crystal, symmetry, system, expt., functional, result
Au3 Pd4 Sc1, I4/mmm, "(100) facet, t_film = 8.2 Å", -, PBEsol, E_vac − E_CBM 4.85 eV
Ga3 In3 S2 Te4, Cm, "Pb(Ga) (site 2 of 3), on 1 of 9 sublattice sites", -, LDA, energy of substitution 0.77 eV
B2 Fe1 Mn1, Amm2, -, "B2 Fe1 Mn1 (alloy, Pnma): saturation moment per atom = 0.6816 μB (magnetometry)", HISS, net magnetization 1.29 μ_B/atom
CrIr3, Pm-3m, -, -, PBEsol+SOC, net magnetization 0.30 μ_B/atom